Simulation summary

[DFT (PBEsol)] SnSi2CGe2 in No. 44: lattice constant a = 3.614 Å, cell parameter along the b axis = 3.837 Å, unit cell dimension c = 16.45 Å, crystallographic density Dx = 4.834 g cm⁻³, nearest-neighbor distance averaged over all atoms = 2.226 Å, shortest interatomic distance = 2.029 Å
[DFT (PBE)] TiO2 in Pnma: lattice constant a = 5.985 Å, cell parameter along the b axis = 3.775 Å, unit cell dimension c = 9.062 Å, crystallographic density Dx = 2.591 g cm⁻³, nearest-neighbor distance averaged over all atoms = 1.843 Å, shortest interatomic distance = 1.787 Å; vs expt.: TiO2 (rutile, P42/mnm): density 4.26 g/cm³ (white pigment)
[DFT (PBEsol)] GaAlO3 in No. 161: lattice constant a = 4.890 Å, unit cell dimension c = 13.20 Å, crystallographic density Dx = 5.273 g cm⁻³, nearest-neighbor distance averaged over all atoms = 1.885 Å, avg. distance from Ga to its 6 NNs = 2.005 Å
[DFT-LDA] ZnTe: lattice constant a = 5.973 Å, crystallographic density Dx = 6.014 g cm⁻³, nearest-neighbor distance averaged over all atoms = 2.587 Å, shortest interatomic distance = 2.587 Å; vs expt.: a = 6.101 Å (powder, X-ray diffraction), density 5.641 g/cm³ (sphalerite type, 298 K, X-ray diffraction)
[DFT (PBEsol)] TiSi2O6 in C2: lattice constant a = 9.393 Å, cell parameter along the b axis = 4.958 Å, unit cell dimension c = 5.679 Å
[DFT (PBEsol)] SiC in Pmma: lattice constant a = 2.993 Å, cell parameter along the b axis = 3.108 Å, unit cell dimension c = 9.132 Å
[DFT (PBEsol)] PbSnSeTe in No. 160, Te-site Br (Br_{Te}), substituted fraction x = 1/7: lattice constant a = 4.383 Å, average nearest-neighbor distance at the 6-coordinate dopant site = 3.253 Å
[DFT (PBEsol)] FeSiAs in F-43m: lattice constant a = 5.507 Å
[PBE+D3(BJ)] MoCrS2Se2 in No. 156, Se-site I (I_{Se}) (next to 3 Mo), 25% I doping: lattice constant a = 3.188 Å, unit cell dimension c = 12.49 Å, average nearest-neighbor distance at the 3-coordinate dopant site = 2.835 Å, volume change per atom = 2.923 %
[r2SCAN meta-GGA] CsCl-type TlI in Pm-3m: lattice constant a = 4.245 Å; vs expt.: a = 4.198 Å (CsCl type)
[DFT (PBE)] TiGeSi in No. 15: lattice constant a = 4.934 Å, cell parameter along the b axis = 8.469 Å, unit cell dimension c = 4.996 Å
[DFT (PBE)] InGa2P2As in No. 119, As-site Te (Te_{As}), substituted fraction x = 1/5: lattice constant a = 4.089 Å, unit cell dimension c = 17.41 Å, average nearest-neighbor distance at the 4-coordinate dopant site = 2.726 Å, volume change per atom = 2.766 %
[DFT (PBEsol)] BeCd2Te3 in No. 156, Te-site Bi (Bi_{Te}) (next to 3 Be and 1 Cd), substituted fraction x = 1/12: lattice constant a = 4.354 Å, unit cell dimension c = 10.97 Å, average nearest-neighbor distance at the 4-coordinate dopant site = 2.658 Å, volume change per atom = -0.160 %
[r2SCAN+D3(BJ)] MoTiSe2Te2 in No. 156, Se-site Bi (Bi_{Se}) (next to 3 Ti), substituted fraction x = 1/8: lattice constant a = 3.498 Å, unit cell dimension c = 13.63 Å, average nearest-neighbor distance at the 3-coordinate dopant site = 2.884 Å, volume change per atom = 1.314 %
[DFT (PBE)] AlB4N5 in No. 160, B-site Si (Si_{B}) (site 2 of 4), 6.25% Si doping: lattice constant a = 2.700 Å, unit cell dimension c = 33.40 Å, average nearest-neighbor distance at the 4-coordinate dopant site = 1.730 Å, volume change per atom = 2.568 %
[PBE+D3(BJ)] SbSeI in Pnma, As substituting for Se, 1 in 8: lattice constant a = 8.663 Å, cell parameter along the b axis = 4.087 Å, unit cell dimension c = 10.38 Å, average nearest-neighbor distance at the 3-coordinate dopant site = 2.738 Å, volume change per atom = -0.434 %
[DFT (PBEsol)] ordered Ge0.5Si0.5O2 in No. 82: lattice constant a = 4.991 Å, unit cell dimension c = 7.450 Å
[PBE+D3(BJ)] 2H-WSSe: lattice constant a = 3.214 Å, unit cell dimension c = 12.42 Å, crystallographic density Dx = 8.814 g cm⁻³, nearest-neighbor distance averaged over all atoms = 2.452 Å, average interlayer spacing = 6.212 Å
[DFT-LDA] BiSbTe3, free-standing 2D crystal, +3% in-plane biaxial strain: lattice constant a = 4.391 Å, out-of-plane distance between the outermost atoms = 7.111 Å
[DFT (PBE)] 3R-AgAlO2: lattice constant a = 2.912 Å, unit cell dimension c = 18.51 Å; vs expt.: a = 2.89, c = 18.27 Å
[DFT (PBEsol)] NaCdO2 in No. 166, Cd-site Mn (Mn_{Cd}), 25% Mn doping: lattice constant a = 3.243 Å, unit cell dimension c = 15.96 Å, average nearest-neighbor distance at the 6-coordinate dopant site = 1.916 Å
[DFT (PBEsol)] marcasite-type NiAs2: lattice constant a = 4.728 Å, cell parameter along the b axis = 5.753 Å, unit cell dimension c = 3.527 Å, crystallographic density Dx = 7.219 g cm⁻³, nearest-neighbor distance averaged over all atoms = 2.329 Å, shortest interatomic distance = 2.329 Å; vs expt.: a = 4.758, b = 5.795, c = 3.545 Å (diffraction, on the paper's own axes), density 7.091 g/cm³ (rammelsbergite, calculated from cell, X-ray)
[DFT (PBEsol)] Ag2PbSnSe4 in No. 82: lattice constant a = 6.100 Å, unit cell dimension c = 12.70 Å
[PBE+D3(BJ)] 3R-MoSSe, Se-site Sb (Sb_{Se}), 8.33% Sb doping: lattice constant a = 3.233 Å, unit cell dimension c = 18.26 Å, average nearest-neighbor distance at the 3-coordinate dopant site = 2.739 Å, volume change per atom = -0.073 %
[rev-vdW-DF2] HfZrSe2Te2 in No. 10: lattice constant a = 6.540 Å, cell parameter along the b axis = 3.836 Å, unit cell dimension c = 6.626 Å, crystallographic density Dx = 6.829 g cm⁻³, nearest-neighbor distance averaged over all atoms = 2.749 Å, angle β between the conventional lattice vectors a and c = 92.47 deg
[DFT (PBE)] IrPtSi2 in No. 31: lattice constant a = 3.573 Å, cell parameter along the b axis = 5.475 Å, unit cell dimension c = 6.085 Å
[DFT (PBEsol)] ordered AlP0.75As0.25 in No. 121, -0.5% biaxial strain in the (001) plane: lattice constant a = 5.495 Å, unit cell dimension c = 11.10 Å
[PBE+D3(BJ)] β-PbO: lattice constant a = 5.869 Å, cell parameter along the b axis = 5.532 Å, unit cell dimension c = 4.789 Å, crystallographic density Dx = 9.533 g cm⁻³, nearest-neighbor distance averaged over all atoms = 2.256 Å, average interlayer spacing = 5.869 Å; vs expt.: a = 5.489, b = 5.891, c = 4.775 Å (diffraction, on the paper's own axes), density 9640 kg/m³ (yellow, 298 K)
[DFT (PBE)] ZnSiAs2 in No. 160, Zn-site Ga (Ga_{Zn}), 14.3% Ga doping: lattice constant a = 4.024 Å, unit cell dimension c = 19.41 Å, average nearest-neighbor distance at the 4-coordinate dopant site = 2.467 Å, volume change per atom = 0.595 %
[DFT (PBE)] In2AlGaN4 in No. 6: lattice constant a = 5.414 Å, cell parameter along the b axis = 3.355 Å, unit cell dimension c = 5.917 Å
[DFT (PBE)] ordered Sn0.25Si0.75O2 in No. 10, O-site N (N_{O}) (site 4 of 4), 12.5% N doping: lattice constant a = 4.358 Å, cell parameter along the b axis = 2.840 Å, unit cell dimension c = 8.969 Å, average nearest-neighbor distance at the 3-coordinate dopant site = 1.974 Å, volume change per atom = 1.705 %
[DFT (PBEsol)] CdZn5S6 in No. 156: lattice constant a = 3.832 Å, unit cell dimension c = 18.96 Å